DFT results

Crystal & Space group & Case & Functional & Average volume per atom [Å³ per atom] & experiment \\
\hline
NbIr2RuO8 & Imm2, #44 & - & SevenNet-l3i5 (machine-learned potential) & 11.3 & - \\
NbW2MoS5Te3 & Pm & -1% biaxial strain in the (001) plane & r2SCAN+D3(BJ) & 20.7 & - \\
Nb3CN2 & Pmmn, #59 & -3% biaxial strain parallel to (001) & PET-OMAD-S (machine-learned potential) & 10.4 & - \\
TiSi2O6 & C2, #5 & +1% axial strain in the [010] direction & r²SCAN & 14.5 & - \\
stishovite (SiO2) & P4_2/mnm, #136 & at 12 GPa & SevenNet-l3i5+D3(BJ) (machine-learned potential) & 7.6 & SiO2 (P42/mnm) at ambient pressure: volume = 7.79 Å³/atom (diffraction) \\
MoRuCN & P-6m2, #187 & at 2 GPa & MACE-MPA-0 (machine-learned potential) & 9.9 & - \\
Ga4SbAs3 & P3m1 & - & GFN1-xTB (tight binding) & 25.3 & - \\
GaInO3 & R3c, #161 & - & GGA-PBEsol & 11.1 & GaInO3 (P63/mmc): volume = 11.42 Å³/atom (diffraction) \\
ordered Ge1.5Si1.5N4 & P-6, #174 & +1% biaxial strain parallel to (0001) & GGA-PBEsol & 11.7 & - \\
quartz-type BeF2 & P3_121, #152 & - & r²SCAN & 10.5 & volume = 11.21 Å³/atom (100 K, diffraction) \\
ordered Mg0.75Zn0.25O & Pmm2, #25 & +1.5% biaxial strain parallel to (010) & GGA-PBEsol & 11.3 & - \\
SnZnO2 & P4mm, #99 & - & PBE+D3(BJ) & 16.7 & - \\